DFT results

CsGaB2O5 (C2); r2SCAN+rVV10; formation energy: -2.4 eV/atom
actinium oxyiodide (AcOI) (P4/nmm); r2SCAN+rVV10; computed least direct gap: 4.23 eV
Cl6CsSr2Tl (I4/mmm); DFT-r2SCAN; volume: 30 Å³/atom
B4Cr3W (Imm2), spin-unpolarized; DFT-PBE; density: 8.90 g/cm³; cohesive energy: 6.20 eV/atom; states at Fermi level: 0.55 per eV per atom
lithium metaborate (LiBO2) (I-42d), temperature: 1600; PET-MAD, by classical dynamics; mean linear thermal expansion from 300 K to 1600 K in dynamics under a universal potential: 17.1 10⁻⁶/K
KMnO4 (I41/a); r2SCAN+rVV10; density: 2.87 g/cm³; cohesive energy: 4.22 eV/atom; vs experimental value: KMnO4 (Pnma): cohesive energy 2203.8 kJ/mol (enthalpy of atomisation at 298 K); KMnO4 (phase not stated): density 2.703 g/cm³ (orthorhombic crystals)
rubidium ferrite (RbFeO2) (R-3m); r2SCAN+U; largest atomic moment: 4.05 μB; magnetisation: 0.00 T; lead of parallel spins over the best other order: -1 meV per magnetic atom; vs experimental value: RbFeO2 (Pbca): ordered moment 3.925 μB (for Fe, neutron powder diffraction)
CoOTl8 (C2/m); DFT-r2SCAN; volume: 26 Å³/atom
BaS5Sr2Ti (I4/mcm); r2SCAN+rVV10; net magnetic moment: 0.0 μB/atom
I5Lu7Te8 (Cm); r2SCAN+D4; computed band gap: 1.4 eV
KLuO4Ti (P4/nmm); DFT-HSE06; computed band gap: 3.5 eV
MgO2V (R-3m); DFT-r2SCAN; volume: 10 Å³/atom
Ag2K2Se4Sn (Ibam); DFT-r2SCAN; formation energy: -0.8 eV/atom
Bi2FeMnO6 (C2/m); r2SCAN+U; computed least direct gap: 1.73 eV
full-Heusler Ni2SnZr; DFT-r2SCAN; formation energy: -0.5 eV/atom
AsKO5Tc (P-1); DFT-r2SCAN; largest atomic moment: 1.41 μB; magnetisation: 0.00 T